Computed values

crystal  space group  system  experimental value  method  atomic volume [Å³ per atom]
CO2  P42/mnm  at 4 GPa  CO2 (Pa-3) at ambient pressure: volume 14.82 Å³/atom (150 K, diffraction)  rVV10  11.4
Bi$_3$GaAl$_2$Rb$_3$H$_3$  R3, rhombohedral  -  -  hybrid DFT (HSE06)  28.3
ScTiN2  R-3m  -  -  DFT (r2SCAN)  10.3
NbMo3C2N2  P-3m1  -  -  MACE-MPA-0 (machine-learned potential)  10.5
AlNiZnHf  P6$_3$mc, hexagonal  -  -  MACE-MPA-0 (machine-learned potential)  15.4
IrRu$_5$Ti$_2$  Amm2, orthorhombic  -  -  r²SCAN+D3(BJ)-ATM  14.0
ZrYB$_4$  P6/mmm, hexagonal  1/1 superlattice  -  rev-vdW-DF2  11.1
Au$_4$BaSb  F-43m, cubic  -  -  hybrid DFT (HSE06)  22.7